Simulation summary

Ga3AlSbAs3 (No. 6)
functional: HSE06@PBE
remark: doubtful: the step to a band edge, which was taken from another method's bands, may not hold here
calculated energy gap: 0.99 eV

HfSiW2O10 (No. 25), at the lattice parameters of HfGeW2O10
functional: PBEsol
nearest-neighbor distance averaged over all atoms: 1.821 Å
⟨d_NN⟩ (Si site, 4-fold coordination): 1.784 Å

Y3Ni6Si2 (No. 229), under uniaxial strain of +1.2% in the [111] direction
functional: PBE
remark: doubtful
uniaxial stress (tension positive): 2.284 GPa

ordered Sn0.375Si0.625 (No. 35), under uniaxial strain of +1% in the [100] direction
functional: PET-OMat-S (machine-learned potential)
cell volume per atom: 25.8 Å³ per atom

YInN2 (Cm)
functional: PBEsol
electron effective mass: 0.17 mₑ

α-NaH2N (No. 70), under uniaxial strain of +1.5% in the [001] direction
functional: PET-OMAD-S (machine-learned potential)
cell volume per atom: 11.5 Å³ per atom
measured: unstrained NaH2N (Fddd): volume 11.79 Å³/atom (diffraction)

W2Mo (No. 69), under uniaxial strain of +1.5% in the [010] direction
functional: r2SCAN
cell volume per atom: 16.0 Å³ per atom

MoWTi2O8 (No. 8)
functional: r2SCAN
ρ_calc: 5.711 g cm⁻³
nearest-neighbor distance averaged over all atoms: 1.873 Å
lattice constant a: 12.85 Å
unit-cell edge length b: 3.764 Å
lattice constant c: 6.529 Å
angle between the a and c axes of the conventional cell: 111.9 °

ScAlBi2 (No. 160), at the lattice parameters of ScAlSb2
functional: PBE
nearest-neighbor distance averaged over all atoms: 2.737 Å
⟨d_NN⟩ (Bi site, 4-fold coordination): 2.781 Å

Sr2ZrTiO6 (No. 123)
functional: PBEsol
cell volume per atom: 13.0 Å³ per atom

Ta5Nb (No. 10), under uniaxial strain of -2.4% in the [001] direction
functional: revPBE
remark: doubtful: it includes the strain energy of another functional's geometry
strain energy per atom: 14.16 meV/atom

HfPtS4 (No. 10)
functional: PBE+D3(BJ)
electron effective mass: 0.43 mₑ

B1 gallium arsenide
functional: GFN1-xTB (tight binding)
v_L (polycrystal): 4.044 km/s
shear sound speed (polycrystalline): 1.976 km/s
Debye characteristic temperature from elastic data: 244.9 K
measured: GaAs (F-43m): longitudinal speed of sound 5.24 km/s, transverse speed of sound 3.35 km/s (single crystal, 300 K, piezoelectrically active shear mode); GaAs (zincblende, F-43m): Debye temperature 344 K (300 K)

Ti2CN (No. 123), under uniaxial strain of +1% in the [100] direction
functional: PBE
cell volume per atom: 9.9 Å³ per atom

Ir2NiAgAl8 (No. 21)
functional: PBE
cell volume per atom: 15.9 Å³ per atom

Cd4ZnSeS4 (No. 8), under uniaxial strain of -1.2% in the [010] direction
functional: Stillinger-Weber (force field)
strain energy per atom: 1.110 meV/atom
uniaxial stress (tension positive): -1.235 GPa

fluorite CdF2 (Fm-3m)
functional: HSE06@PBE
calculated energy gap: 4.92 eV
measured: band gap 8.0 eV (approximate value)

Be12Cr (No. 139), at the lattice parameters of Be12Ta
functional: PBE
net spin moment: 0.13 Bohr magnetons per atom
measured: unstrained Be12Cr (Mn12Th type, I4/mmm): saturation moment per atom 0.023 μB

LaYAl2O6 (No. 123)
functional: HSE06@PBE
calculated energy gap: 4.91 eV

Mo3ReS8 (Pmm2)
functional: r2SCAN+rVV10
N(E) within ~0.4 eV of E_F: 0.257 states/eV per atom

scheelite-type silver pertechnetate, under uniaxial strain of +2% in the [001] direction
functional: r2SCAN
hole effective mass m_h* harmonically averaged over directions: 2.222 mₑ
strain energy per atom: 0.465 meV/atom
uniaxial stress (tension positive): 0.563 GPa

Nb6PbGe (No. 187)
functional: LDA
remark: doubtful: it includes the strain energy of another functional's geometry
formation energy per atom: 0.03 eV per atom

SrPb3S2Se2 (R-3m)
functional: PBEsol
lattice constant a: 4.262 Å
lattice constant c: 41.78 Å
ρ_calc: 7.058 g cm⁻³
nearest-neighbor distance averaged over all atoms: 3.003 Å

wurtzite boron nitride
functional: LDA
formation energy per atom: -1.55 eV per atom
measured: formation enthalpy -263.2 kJ/mol, or -1.364 eV/atom (powder, 298.15 K, fluorine bomb calorimetry)

GdPrIr2Si2 (P21/c)
functional: PBE+U
cell volume per atom: 20.1 Å³ per atom

BiSbSe3 (No. 160), R3m ordering, 50% unlike pairs
functional: SevenNet-0+D3(BJ) (machine-learned potential)
relative energy taking the R3m atomic ordering with 33% unlike-species pairs as zero: -4.223 meV/atom

Mg4GeSnO8 (No. 156)
functional: HSE06@PBE
calculated smallest valence-to-conduction band gap at the same k-point: 4.244 eV

Ti2SiGe (C2/m), -1.2% biaxial strain in the (001) plane
functional: PBE
N(E) within ~0.2 eV of E_F: 0.527 states/eV per atom
strain energy per atom: 2.437 meV/atom
average in-plane stress (tensile positive): -2.191 GPa

TaSnPtS6 (No. 156), P = 1 GPa
functional: rev-vdW-DF2
volume change: -2.721 %

ordered TiTe1.5S0.5, ultrathin sheet, at the lattice parameters of Mo2Te3S
functional: LDA
remark: doubtful
work function Φ: 4.98 eV

Mg5Au (No. 155)
functional: LAK
cell volume per atom: 20.1 Å³ per atom

palmierite-type Ba3Nb2O8, under uniaxial strain of +1.5% in the [1-100] direction
functional: r2SCAN
cell volume per atom: 17.5 Å³ per atom
measured: unstrained Ba3Nb2O8 (R-3m): volume 17.29 Å³/atom (diffraction)